First-principles data

formula  symmetry  case  observed  method  remark  result
trigonal Be7HgS5Se3  #156  -  -  HSE06 hybrid DFT  -  theoretical lowest direct bandgap 2.126 eV; hole effective mass m_h* harmonically averaged over directions 0.713 m_e
tetragonal O6SbScSr2  #87  +1.6% biaxial strain in the (110) plane  unstrained O6SbScSr2 (tetragonal): static permittivity = 12.5 (at 1 MHz)  GGA-PBEsol  -  static dielectric constant ε_0 25.1
MgLuPdAg  F-43m  -  -  SevenNet-0 (machine-learned potential)  without LO-TO splitting  highest optical phonon frequency at Γ 200 1/cm
tetragonal AgCdCuGeS4  #82  -  -  M06-SX  -  theoretical bandgap 1.83 eV
rhombohedral MgSe4Tl2  #166  -  -  M06-SX  -  theoretical bandgap 0.95 eV
SrGe2Br5Cl  Cm  -  -  r2SCAN+rVV10  -  hole effective mass m_h* harmonically averaged over directions 1.552 m_e; highest zone-center phonon frequency of the computed cell 192.3 1/cm
rhombohedral BaI6K2Sn  #146  -0.8% uniaxial strain along [11-20]  -  r2SCAN meta-GGA  -  strain-induced change in total energy 0.094 meV atom⁻¹; uniaxial stress σ (positive in tension) -0.075 GPa
C49 HfSi2  Cmcm  +1% biaxial strain in the (010) plane  unstrained HfSi2 (Cmcm): volume = 16.23 Å³/atom (diffraction)  r2SCAN+rVV10+SOC  -  mean atomic volume 16.2 Å³/atom
TiNb3  Fm-3m  -  Ti0.25Nb0.75 (alloy, Im-3m): Debye temperature = 254 K (calorimetric, low-temperature specific heat)  MACE-MPA-0 (machine-learned potential)  -  aggregate compressional wave velocity V_P 4.347 km/s; polycrystalline transverse sound velocity 0.937 km/s; θ_D from the mean sound velocity 121.6 K
InAlAsSb  P2221  -  -  DFT-LDA  -  mean atomic volume 27.8 Å³/atom
trigonal O6SnSrTe  #149  -  -  rev-vdW-DF2  -  effective mass of electrons 0.42 m_e
tetragonal FePd2Pt  #123  -  -  HSE06 hybrid DFT  -  net magnetization 1.21 μ_B/atom
monoclinic Pb4SSeSn2Te4  #5  -  -  HSE06 hybrid DFT  doubtful: the cell and its end members may not have kept one structure  enthalpy of mixing ΔH_mix from the Imm2 end members Pb2SnSeTe2 and Pb2SnSTe2 0.015 meV atom⁻¹
monoclinic Cd2MgTe4Zn  #8  -  -  PBEsol+D3  -  theoretical bandgap 1.15 eV
V3Cu  Cmmm  -  -  GGA-PBEsol  -  mean atomic volume 12.5 Å³/atom
orthorhombic GePtTe  #31  -  -  optPBE-vdW  -  E_f -0.40 eV per atom
tetragonal GeTa  #109  -  -  TM  -  density of electronic states g(E) within roughly 0.2 eV on either side of the Fermi level 0.863 states/eV per atom; mean magnitude of the group velocity on the Fermi surface 2.292 10⁵ m/s
orthorhombic Al2NbTi2  #38  on the lattice of Ti2VAl2  -  MS-PBEl  -  density of electronic states g(E) within roughly 0.2 eV on either side of the Fermi level 0.800 states/eV per atom
monoclinic ClSbSe  #12  +1% biaxial strain in the (100) plane  -  HSE06+D3  -  mean atomic volume 28.6 Å³/atom
NiAs-type STi  -  -1.6% biaxial strain in the (10-10) plane  unstrained STi (P63/mmc): volume = 15.18 Å³/atom (diffraction)  HSE06 hybrid DFT  -  mean atomic volume 14.2 Å³/atom
tetragonal Ba2IrNZn  #123  -2% uniaxial strain along [110]  -  r2SCAN meta-GGA  -  mean atomic volume 25.3 Å³/atom
tetragonal MoTa2W2  #107  -  -  GGA-PBEsol  -  lowest optical-branch frequency at the BZ center (negative for an imaginary mode) 96.17 1/cm
orthorhombic F6NO2Pt  #65  -  -  rev-vdW-DF2  -  theoretical bandgap 0.00 eV
triclinic AlGaSe3TeZn  #1  -  -  r2SCAN meta-GGA  -  effective mass of electrons 0.19 m_e
trigonal C2Ge2Hf3Ti  #156  -  -  PBEsol+DMFT  doubtful: differences from other cells or methods may come from unequal k-meshes, smearings or other settings  quasiparticle mass enhancement 1/Z 1.034
cubic LiRhSnZr  #216  -  -  GGA-PBEsol  -  lowest optical-branch frequency at the BZ center (negative for an imaginary mode) 171.7 1/cm; average electronic part of the relative permittivity 17.98; mean κ_lat (T = 300 K) 14.79 W/m·K; isotropic average of the lattice thermal conductivity tensor at 300 K in the absence of isotopic disorder 16.16 W/m·K; n_avg (long-wavelength limit, mean over directions) 4.241; linear birefringence (e-ray index minus o-ray index) 0.000
cubic InSSc3  #221  -  -  PET-MAD-S 1.6 (machine-learned potential)  -  aggregate compressional wave velocity V_P 5.730 km/s; polycrystalline transverse sound velocity 3.153 km/s; θ_D from the mean sound velocity 370.1 K
tetragonal Al2GaP2Sb  #119  -  -  r2SCAN meta-GGA  -  mean atomic volume 23.2 Å³/atom
cubic GeSr2  #225  -  GeSr2 (Pnma): volume = 33.67 Å³/atom (diffraction)  DFT-LDA  -  mean atomic volume 34.8 Å³/atom
TiCu2  Cmcm  -  -  TM  -  theoretical bandgap 0.00 eV
rhombohedral Al4In3P7  #160  -  -  HSE12s+SOC  -  theoretical lowest direct bandgap 2.519 eV
triclinic AsCdGe2MgP3  #1  -  -  vdW-DF3-opt1  -  theoretical bandgap 0.95 eV